At the HSEsol level, Ca2MgSi2O7 (P-421m) shows a ΔEf of -3.15 eV per atom. In the lab, it shows a formation enthalpy of -3877.2 kJ/mol (akermanite, 298 K).

According to revPBE, CsSCN (Pnma, no. 62) (remark: it relaxed far from the starting structure) has a unit-cell parameter a of 8.605 Å, a b of 7.575 Å and a unit-cell edge length c of 9.044 Å. Experiment gives it a = 7.978, b = 6.332, c = 8.332 Å (diffraction, on the paper's own axes).

At the r2SCANh level, chalcopyrite AgAlS2 (I-42d, no. 122) (at the r2SCAN geometry) shows a computed energy gap of 3.17 eV. In experiments on it, the band gap is 3.13 eV (single crystal, room-temperature gap).

At the vdW-DF-cx level, chalcopyrite CdSiAs2 shows a unit-cell parameter a of 5.897 Å and a unit-cell edge length c of 10.942 Å. In the lab, CdSiAs2 (I-42d) shows a = 5.884, c = 10.882 Å (chalcopyrite, 298 K).

At the optB88-vdW level, chalcopyrite CuFeS2 (remark: in its own antiferromagnetic order) shows a net magnetization of 0.00 μB/atom.

According to r2SCAN+rVV10, MgIn2S4 (magnesium indium sulfide) (Imma, no. 74) has a ΔEf of -1.05 eV per atom.

At the LAK level, spinel HgCr2Se4 shows a unit-cell parameter a of 11.008 Å. In experiments on HgCr2Se4 (Fd-3m), a = 10.753 Å (cubic).

At the vdW-DF2 level, PtSe2 (platinum selenide) (P-3m1, no. 164) shows a unit-cell parameter a of 3.877 Å and a unit-cell edge length c of 5.697 Å. Experimentally, it has a = 3.724, c = 5.062 Å (trigonal, C6).